Calculated properties

With PBEsol, we obtain for orthorhombic Sr2CaF6 [Immm] (remark: without LO-TO splitting) a highest zone-center phonon frequency of 346 cm-1.

With GFN1-xTB (tight binding), we obtain for trigonal W2Zr2S3Se5 [P3m1] (remark: doubtful: it relaxed to a cell whose proportions differ from the given one's by over 8%; without LO-TO splitting) a highest zone-center phonon frequency of 375 cm-1.

Calculations on tetragonal Co2Ni [P4/nmm] with EAM (force field) (remark: without LO-TO splitting) yield a highest zone-center phonon frequency of 317 cm-1.

Calculations on GeSi7 [P-43m] (-3.6% biaxial strain in the (001) plane, other dimensions held) with LDA (remark: without LO-TO splitting) yield a highest zone-center phonon frequency of 529 cm-1.

Calculations on CaSrHf2O6 [Amm2] with LDA (remark: without LO-TO splitting) yield a highest zone-center phonon frequency of 839 cm-1.

With LDA, we obtain for a nanosheet of tin disulfide (remark: without LO-TO splitting) a highest zone-center phonon frequency of 361 cm-1.

With PBE+D3(BJ), we obtain for WMoS2Te2 [P3m1] (+3% biaxial strain in the (0001) plane) (remark: without LO-TO splitting) a highest zone-center phonon frequency of 400 cm-1.

Calculations on orthorhombic ordered Sn0.5Si0.5O2 [Cmmm] (+1.5% isotropic strain within the (001) plane) with PBE (remark: without LO-TO splitting) yield a highest zone-center phonon frequency of 773 cm-1.

With SevenNet-l3i5+D3(BJ) (machine-learned potential), we obtain for rhombohedral ordered Mg0.6Zn0.4O [R-3m] (remark: without LO-TO splitting) a highest zone-center phonon frequency of 625 cm-1.

Calculations on rhombohedral AuBiAsBr [R3m] with SevenNet-0+D3(BJ) (machine-learned potential) (remark: without LO-TO splitting) yield a highest zone-center phonon frequency of 262 cm-1.

With PBEsol, we obtain for 4H-silicon carbide [P6_3mc] (+0.5% isotropic strain within the (0001) plane) (remark: without LO-TO splitting) a highest zone-center phonon frequency of 901 cm-1. Measurements on unstrained SiC (3-layer polytype, F-43m) find a highest zone-centre phonon of 795 cm⁻¹ (Raman).

Calculations on orthorhombic K5RbS6 [Amm2] (-1.5% isotropic strain within the (100) plane) with PBE (remark: without LO-TO splitting) yield a highest zone-center phonon frequency of 465 cm-1.

With PBE, we obtain for rhombohedral ordered AlAs0.5Sb0.5 [R3m] (remark: without LO-TO splitting) a highest zone-center phonon frequency of 347 cm-1.

With PBE, we obtain for tetragonal barium aluminum tantalate [P4/mmm] (remark: without LO-TO splitting) a highest zone-center phonon frequency of 675 cm-1.

With PET-OMAD-S (machine-learned potential), we obtain for monoclinic In2GaAl2P5 [Cm] (remark: without LO-TO splitting) a highest zone-center phonon frequency of 426 cm-1.

Calculations on rhombohedral ordered Hg0.8Zn0.2S [R3m] with Stillinger-Weber (force field) (remark: without LO-TO splitting) yield a highest zone-center phonon frequency of 442 cm-1.

With GFN1-xTB (tight binding), we obtain for tetragonal ordered InP0.5As0.5 [P-4m2] (+1% isotropic strain within the (110) plane) (remark: without LO-TO splitting) a highest zone-center phonon frequency of 324 cm-1.

With PBEsol, we obtain for orthorhombic ordered Ge0.375Si0.625 [Pmm2] (+4.5% isotropic strain within the (001) plane) (remark: without LO-TO splitting) a highest zone-center phonon frequency of 441 cm-1.

Calculations on trigonal Al3PAsSb [P3m1] with PET-MAD-S 1.6 (machine-learned potential) (remark: without LO-TO splitting) yield a highest zone-center phonon frequency of 416 cm-1.

Calculations on zinc-blende AlP [F-43m] (-0.8% biaxial strain in the (001) plane) with PBE+D3(BJ) (remark: without LO-TO splitting) yield a highest zone-center phonon frequency of 453 cm-1. Measurements on unstrained AlP (zincblende, F-43m) find a zone-centre TO phonon of 54.5 meV.

With MACE-MPA-0 (machine-learned potential), we obtain for tetragonal PtAl4 [I4/m] (remark: without LO-TO splitting) a highest zone-center phonon frequency of 309 cm-1.

Calculations on zinc-blende aluminum nitride with PBEsol (remark: without LO-TO splitting) yield a highest zone-center phonon frequency of 652 cm-1. In the lab, AlN (F-43m) shows a highest zone-centre phonon of 646 cm⁻¹ (film, infrared spectroscopic ellipsometry).

Calculations on hexagonal MgAg3 [P6_3/mmc] with PBEsol (remark: without LO-TO splitting) yield a highest zone-center phonon frequency of 238 cm-1.

Calculations on hexagonal MoSnS4 [P-6m2] with rev-vdW-DF2 (remark: without LO-TO splitting) yield a highest zone-center phonon frequency of 409 cm-1.

Calculations on orthorhombic PdNi2 [Immm] with MACE-MPA-0 (machine-learned potential) (remark: without LO-TO splitting) yield a highest zone-center phonon frequency of 215 cm-1.

Calculations on trigonal Cd3S2Te [P3m1] (-3% isotropic strain within the (0001) plane) with LDA (remark: without LO-TO splitting) yield a highest zone-center phonon frequency of 309 cm-1.

Calculations on CsPbBr2I [P4/mmm] with PET-OMat-S (machine-learned potential) (remark: without LO-TO splitting) yield a highest zone-center phonon frequency of 69 cm-1.

With MACE-MPA-0 (machine-learned potential), we obtain for trigonal CoPdMn [P-3m1] (remark: not the ground state; without LO-TO splitting) a highest zone-center phonon frequency of 204 cm-1.

With LDA, we obtain for a nanosheet of tantalum disulfide (biaxial in-plane strain ε = +1.6%) (remark: without LO-TO splitting) a highest zone-center phonon frequency of 370 cm-1.

With PET-MAD-S 1.6 (machine-learned potential), we obtain for tetragonal Ag5FCl4 [I4/mmm] (remark: without LO-TO splitting) a highest zone-center phonon frequency of 221 cm-1.

Calculations on trigonal ordered CdSe0.5Te0.5 [P3m1] ((0001)-plane biaxial strain: +3%, cell clamped out of plane) with PBE+D3 (remark: without LO-TO splitting) yield a highest zone-center phonon frequency of 162 cm-1.

Calculations on rhombohedral Mg2TiGeO6 [R3] with PBEsol (remark: without LO-TO splitting) yield a highest zone-center phonon frequency of 694 cm-1.